Calculated properties

According to PBEsol, RuPt2NiAl4 (space group Cmmm, no. 65) has a calculated band gap of 0.0 eV. At the SevenNet-l3i5+D3(BJ) (machine-learned potential) level, In4GaScN6 (space group P3) shows a shear modulus (Hill average) of 49.99 GPa, a Young's modulus (Hill average) of 133.6 GPa, an elastic constant C11 of 208.2 GPa, an elastic constant C12 of 114.4 GPa, an elastic constant C13 of 91.33 GPa and an elastic constant C33 of 217.0 GPa. According to r2SCAN, Sc3Te2S2 (space group C2/m, no. 12) (remark: doubtful: it includes the strain energy of another functional's geometry) has a formation energy of -1.8 eV per atom. At the PBEsol level, MoCr4Al (space group F-43m, no. 216) (-0.75% [110] uniaxial strain) shows a density of states within about 0.2 eV of the Fermi level of 0.622 states/eV per atom, an energy relative to the unstrained cell of 0.641 meV/atom and a uniaxial stress, positive in tension of -2.186 GPa. According to HSE06, C3Si (space group Pmma, no. 51) (+3% biaxial strain parallel to (001)) has a longest distance from C to its first shell of neighbours of 1.838 Å and a strain normal to the (001) plane of -1.285 %. According to HSE06, Au6Cd (space group R-3, no. 148) (in the unit cell of Au6Ga) has a calculated band gap of 0.0 eV. According to LDA, InSbSe3 (space group Cc) (remark: doubtful: it includes the strain energy of another functional's geometry) has a formation energy of -0.3 eV per atom. According to PET-OMat-S (machine-learned potential), BaCu4As2 (space group R-3m) (+0.8% biaxial strain in the (0001) plane) has a volume of 18 Å³ per atom. In the lab, unstrained BaCu4As2 (R-3m) shows a volume of 18.09 Å³/atom (diffraction). According to r2SCAN, Ca2GeS4 (space group P2_1/m, no. 11) (-2.4% [001] uniaxial strain) has a volume of 23 Å³ per atom. At the SevenNet-0 (machine-learned potential) level, Y6Sc2CN (space group P4/mmm, no. 123) shows a shear modulus (Hill average) of 24.11 GPa, a Young's modulus (Hill average) of 64.38 GPa, an elastic constant C11 of 112.9 GPa, an elastic constant C12 of 40.09 GPa, an elastic constant C13 of 37.58 GPa and an elastic constant C33 of 130.1 GPa. At the r2SCAN level, CaMnSb2 (space group P4/nmm, no. 129) shows a largest spin moment on one atom of 4.077 μB. At the HSE06+D3 level, C2H6N10O2 (space group P-1, no. 2) (at a pressure of 3 GPa) shows a volume of 8 Å³ per atom. Measurements on C2H6N10O2 (P-1) at ambient pressure find a volume of 8.73 Å³/atom (153 K, diffraction). According to PBEsol, Sb4MnSe8 (space group R-3m, no. 166) (+0.8% biaxial strain parallel to (0001)) has a density of states within about 0.4 eV of the Fermi level of 0.401 states/eV per atom, a spin polarisation near the Fermi level of 12.97 %, a largest spin moment on one atom of 3.716 μB, an energy relative to the unstrained cell of 0.770 meV/atom and a mean in-plane stress, positive in tension of 0.674 GPa. At the MGGAC level, O1-NiO2 (space group P-3m1) (-0.8% uniaxial strain along [1-100]) (remark: doubtful) shows a mean electron effective mass of 0.92 electron masses. According to PBEsol, Mo3Fe (space group Pm-3n, no. 223) has a bulk modulus of 260 GPa. According to MS-PBEl, cesium uranate (space group Cmmm, no. 65) has a formation energy of -2.5 eV per atom. Experiment gives Cs2UO4 (I4/mmm) a formation enthalpy of -1928 kJ/mol (298.15 K).